DFT results

At the r2SCAN meta-GGA level, tetragonal BaAl4 (space group I4/mmm) shows a modulus of elasticity in shear of 37 GPa and a modulus of elasticity of 91 GPa. At the Boltzmann equation in the hybrid HSE06, with Zn's mass set to 9 level, trigonal ZnHfN2 (space group P3m1) (temperature: 300, mass of: Zn, mass: 9.0) shows a ⟨κ_l⟩ (300 K, BTE, HSE06, one element assigned a different mass) of 17.69 W m-1 K-1, a largest principal value of the HSE06 BTE lattice thermal conductivity tensor at room temperature after mass substitution on one element of 18.66 W m-1 K-1, a lattice thermal conductivity along the least conductive direction at room temperature (BTE, HSE06, atomic mass of one element changed) of 15.75 W m-1 K-1, a HSE06 BTE anisotropy factor of κ_lat (max/min over directions) at room temperature with the mass of one atomic species changed of 1.18, a mean lattice thermal conductivity κ_l at room temperature from HSE06 Boltzmann transport, with all elements monoisotopic and one assigned a different mass of 17.83 W m-1 K-1 and a mean relative phonon linewidth at room temperature (BTE, HSE06, one element's mass changed) of 2.26 %. According to r2SCAN meta-GGA, trigonal ReIr (space group P-3m1) (spin-unpolarized) has a V/N of 14.4 Å³ per atom. According to r2SCAN+rVV10, zincblende AlAs has a V/N of 22.7 Å³ per atom. As measured, it has a volume of 22.67 Å³/atom (diffraction). According to r2SCAN meta-GGA, monoclinic CeCmO4 (space group P21/m) has a modulus of elasticity in shear of 50 GPa and a modulus of elasticity of 134 GPa. According to r2SCAN+rVV10, trigonal Li2LaSe2 (space group P-3m1) has a theoretical bandgap energy of 0.00 eV. At the r2SCAN+U level, CuTiO3 (space group P-1) shows a bulk modulus B of 143 GPa. At the r2SCAN meta-GGA level, tetragonal Gd4W4SiO20 (space group I41/a) (remark: without LO-TO splitting) shows a highest phonon wavenumber at q = 0 (without LO–TO splitting) of 953 cm⁻¹. According to Boltzmann equation in r2SCAN+U, tetragonal Mg30FeVO32 (space group P4/mmm) (remark: without scattering by spins) has a lattice thermal conductivity anisotropy κ_max/κ_min at room temperature (r2SCAN+U, BTE) of 1.00, a lattice thermal conductivity along the least conductive direction at room temperature (BTE, r2SCAN+U) of 28.01 W m-1 K-1 and a r2SCAN+U direction-averaged lattice thermal conductivity κ_L at room temperature of 28.09 W m-1 K-1. According to r2SCAN+rVV10, rhombohedral CaPrSiBr (space group R3m) (remark: 4f moments left out) has a total magnetic moment per atom of 0.00 μ_B/atom. At the r2SCAN+rVV10 level, monoclinic La4O4(O2)3 (space group C2/m) shows a bulk modulus B of 113 GPa. At the DFT-LDA level, a (10-13) slab of trigonal Rb3Au3Zn4 (space group P-3m1) shows a surface formation energy of 0.56 J m-2. At the r2SCAN+U level, LiNiAsO4 (space group Imma) shows a V/N of 9.6 Å³ per atom. According to r2SCAN meta-GGA, the (132) surface of Pd7Au2O10 (space group I41) has a surface formation energy of 1.11 J m-2. According to r2SCAN meta-GGA, triclinic BaLa2Th(BO3)4 (space group P-1) (temperature: 300) has a lattice contribution to the c-axis thermal conductivity at room temperature from Boltzmann transport theory at the r2SCAN level of 1.13 W m-1 K-1. According to r2SCAN+rVV10, rhombohedral SiP2S6 (space group R3) has a total magnetic moment per atom of 0.00 μ_B/atom. At the r2SCAN meta-GGA level, cubic MnNi6Cu (space group Fm-3m) shows a formation energy per atom of -0.04 eV per atom. At the r2SCAN+rVV10 level, the (112) surface of NaIn5Te8 (space group I-4m2) shows a surface formation energy of 0.35 J m-2. According to r2SCAN meta-GGA, tetragonal LiLuF4 (space group P4/nbm) (remark: without LO-TO splitting) has a highest phonon wavenumber at q = 0 (without LO–TO splitting) of 481 cm⁻¹. According to strained cells' levels (r2SCAN, without spin-orbit coupling), monoclinic Tl2SiTe2Se (space group P21/c) (temperature: 600, bands: hse06, carriers: electrons, doping: 19) has an electron deformation potential of 1.1 eV. According to HSE06 hybrid DFT, hexagonal WRe3Ru2B9 (space group P63mc) has a theoretical bandgap energy of 0.00 eV. According to r2SCAN meta-GGA, Re2IrGaGe4 (space group P-4n2) has a V/N of 15.4 Å³ per atom. According to HSE06 hybrid DFT, cubic Zn2Ge3O8 (space group P4332) has a theoretical bandgap energy of 4.58 eV. At the HSE06 hybrid DFT level, trigonal AlSi4C4N (space group P3m1) shows a theoretical bandgap energy of 2.43 eV. At the r2SCAN+rVV10 level, Ti3SeS5 (space group Pmn21) shows a formation energy per atom of -1.45 eV per atom. According to r2SCAN meta-GGA, monoclinic MgHf5N6 (space group C2/m) has a mass per unit volume of 12.19 g cm⁻³, an energy relative to competing phases of 22 meV/atom, an atomisation energy per atom of 7.08 eV per atom and a density of states at the Fermi energy of 0.23 per eV per atom. At the r2SCAN meta-GGA level, a (10-13) slab of hexagonal TiNi3 (space group P63/mmc) (spin-unpolarized) shows a surface formation energy of 2.63 J m-2. According to r2SCAN meta-GGA, Ca2Ge3O8 (space group C2/m) has a bulk modulus B of 148 GPa. At the HSE06 hybrid DFT level, CsBiUO6 (space group Imma) shows a theoretical bandgap energy of 2.37 eV. According to r2SCAN+rVV10, hexagonal Tl2SiF6 (space group P63mc) has a V/N of 15.4 Å³ per atom. According to r2SCAN meta-GGA, monoclinic SrHgHfZrO6 (space group Pc) has a formation energy per atom of -2.96 eV per atom. According to r2SCAN meta-GGA, a (0001) slab of rhombohedral Lu2In2Te3Se (space group R-3m) has a surface formation energy of 0.09 J m-2.